First-principles data

Task: estimate the AM05 result for tetragonal Ta$_2$Ir$_2$Zn [P4/mbm, tetragonal].
Answer: electronic density of states near the Fermi level (within about 0.2 eV) 0.516 states/eV per atom

Task: estimate the DFT-r2SCAN result for monoclinic Na$_3$Mn$_2$BiO$_6$ [C2, monoclinic] (+2.25% equibiaxial strain in (001), other strain components zero).
Answer: CBM effective mass 1.68 m_0

Task: estimate the DFT-HSE06 result for tetragonal LuVNO [P4/mmm, tetragonal] (+4.5% (001) biaxial strain).
Answer: calculated energy gap 2.13 eV

Task: estimate the r²SCAN+D3(BJ) result for hexagonal TiSe$_2$ [P6$_3$mc, hexagonal] (-3% (0001) biaxial strain).
Answer: mean atomic volume 21.2 Å^3/atom
As measured, unstrained TiSe2 (P-3m1) has a volume of 21.60 Å³/atom (diffraction).

Q: What does WC give for hexagonal ZnPbTi$_4$N$_2$ [P$\bar{6}$m2, hexagonal] (+1.6% (0001) biaxial strain)?
A: The calculated energy gap is 0.00 eV.

Task: estimate the DFT-PBEsol result for orthorhombic PtCuPTe$_2$ [Cmc2$_1$, orthorhombic] (+1% (100) biaxial strain).
Answer: electronic density of states near the Fermi level (within about 0.2 eV) 0.256 states/eV per atom, energy relative to the unstrained structure 2.105 meV per atom and half-trace of the in-plane stress tensor (compression negative) 1.567 GPa

Q: What does BLYP give for tetragonal MnBiNO [P4/nmm, tetragonal] (P = 12 GPa)?
A: The electronic density of states near the Fermi level (within about 0.2 eV) is 0.918 states/eV per atom, the spin polarization near the Fermi level is 9.88 % and the largest single-site spin moment (m$_{max}$) is 1.854 Bohr magnetons.

Q: What does r²SCAN+D3(BJ)-ATM give for monoclinic C$_2$N$_4$O$_4$S$_3$ [C2/c, monoclinic]?
A: The formation energy is 0.17 eV/atom.

Q: What does GW (G₀W₀@r²SCAN) give for monoclinic Cd$_6$S$_2$Se$_3$Te [Cm, monoclinic] (-0.8% (001) biaxial strain)?
A: The calculated energy gap is 1.29 eV.

Task: estimate the WC result for tetragonal LiHg$_2$AlSe$_4$ [I$\bar{4}$, tetragonal].
Answer: mean atomic volume 25.9 Å^3/atom

Task: estimate the DFT-PBEsol result for ZrNbSi2Bi2 [P4mm] (+1.2% uniaxial strain along [001]) (remark: doubtful).
Answer: electronic density of states near the Fermi level (within about 0.2 eV) 0.290 states/eV per atom

Task: estimate the DFT-HSE06 result for cubic Ta$_6$NiAl [Pm$\bar{3}$, cubic].
Answer: formation energy -0.06 eV/atom

Task: estimate the PET-OMat-S (machine-learned potential) result for monoclinic FeCo$_3$Si$_2$ [Cm, monoclinic] (Cm-type order, 38% pairs of dissimilar atoms).
Answer: mean atomic volume 10.8 Å^3/atom

Q: What does DFT-r2SCAN give for Na2CuSbS4 [I-42m] (remark: doubtful)?
A: The orientationally averaged effective hole mass (harmonic average) is 0.968 m_0.

Q: What does BLYP give for cubic Y$_2$Si$_2$O$_7$ [Fd$\bar{3}$m, cubic] (uniaxial [110] strain of +1%)?
A: The energy relative to the unstrained structure is 0.868 meV per atom and the σ (uniaxial, tension positive) is 2.899 GPa.

Q: What does DFT-r2SCAN give for Ag3NbS2Se2 [Cmm2]?
A: The mean atomic volume is 28.6 Å^3/atom.

Task: estimate the DFT-PBEsol result for monoclinic La$_2$CoPtO$_6$ [P2$_1$/c, monoclinic] (FM).
Answer: formation energy -2.19 eV/atom

Q: What does DFT-HSE06 give for rhombohedral Pb$_2$SnHg$_2$S$_5$ [R3m, rhombohedral]?
A: The calculated energy gap is 0.33 eV.

Q: What does DFT-PBEsol give for rhombohedral CrMn$_3$S$_6$ [R$\bar{3}$, rhombohedral]?
A: The electronic density of states near the Fermi level (within about 0.2 eV) is 0.510 states/eV per atom, the spin polarization near the Fermi level is 3.17 % and the largest single-site spin moment (m$_{max}$) is 2.329 Bohr magnetons.

Task: estimate the MACE-MPA-0+D3(BJ) (machine-learned potential) result for C4H9PO4S [Pc] (+3% uniaxial strain along [001]).
Answer: energy relative to the unstrained structure 0.435 meV per atom and σ (uniaxial, tension positive) 0.423 GPa

Q: What does PBEsol+SOC give for tetragonal Ti$_5$FeZn$_4$ [P4/mmm, tetragonal]?
A: The electronic density of states near the Fermi level (within about 0.2 eV) is 0.714 states/eV per atom, the largest single-site spin moment (m$_{max}$) is 0.462 Bohr magnetons and the largest orbital moment magnitude on any atom is 0.008 Bohr magnetons.

Q: What does DFT-PBEsol give for orthorhombic Mn$_2$Mo$_2$Cr$_3$Ru [Pmmm, orthorhombic] (P = 3 GPa) (remark: doubtful)?
A: The magnetization M is 0.34 μB per atom.

Q: What does SevenNet-l3i5 (machine-learned potential) give for hexagonal Cu$_2$NCl [P$\bar{6}$m2, hexagonal] (remark: doubtful: it includes the strain energy of another functional's geometry)?
A: The formation energy is 0.51 eV/atom.

Task: estimate the vdW-DF-C09 result for tetragonal Ba$_2$IrCuO$_6$ [I4/m, tetragonal] (remark: doubtful: a missing or small moment may come from starting with too little spin, or none).
Answer: electronic density of states near the Fermi level (within about 0.2 eV) 1.025 states/eV per atom and largest single-site spin moment (m$_{max}$) 0.002 Bohr magnetons

Q: What does DFT-r2SCAN give for triclinic ZnCdMnNbO$_6$ [P1, triclinic] (AFM stacking of FM (010) layers)?
A: The largest single-site spin moment (m$_{max}$) is 3.380 Bohr magnetons and the energy difference ΔE with respect to the ferromagnetically initialised state is -3.56 meV per Mn atom.

Q: What does DFT-PBEsol give for hexagonal Ba$_2$PtCuSb$_2$ [P$\bar{6}$m2, hexagonal] (+1.5% (0001) biaxial strain)?
A: The mean atomic volume is 29.2 Å^3/atom.

Task: estimate the DFT-HSE06 result for rhombohedral Y$_3$GaAl$_3$P$_7$ [R3m, rhombohedral].
Answer: formation energy -0.81 eV/atom

Q: What does SevenNet-0 (machine-learned potential) give for Zr3TaAu8 [Immm]?
A: The mean atomic volume is 18.8 Å^3/atom.

Task: estimate the HSEsol result for Ti3AlN2 [P63/mmc].
Answer: B$_0$ 211 GPa

Task: estimate the DFT-HSE06 result for Ba2BiTaO6 [C2/m] (+3% biaxial strain in the (010) plane).
Answer: CBM effective mass 0.51 m_0

Q: What does rev-vdW-DF2 give for rhombohedral Sn [R$\bar{3}$m, rhombohedral]?
A: The electronic density of states near the Fermi level (within about 0.2 eV) is 0.565 states/eV per atom and the mean magnitude of the group velocity on the Fermi surface is 11.93 10⁵ m/s.

Q: What does DFT-PBEsol give for RuW3Ni2Ag2Al8 [Fmmm] (on the lattice of RuW3Ni2Cu2Al8)?
A: The electronic density of states near the Fermi level (within about 0.4 eV) is 0.437 states/eV per atom, the modulus of rigidity (Hill average) is 79.51 GPa, the Hill Young's modulus E$_H$ is 211.2 GPa, the Poisson's ratio (Voigt–Reuss–Hill average) is 0.329, the aggregate compressional wave velocity V$_P$ is 5.812 km/s and the transverse elastic wave velocity in the polycrystal is 2.937 km/s.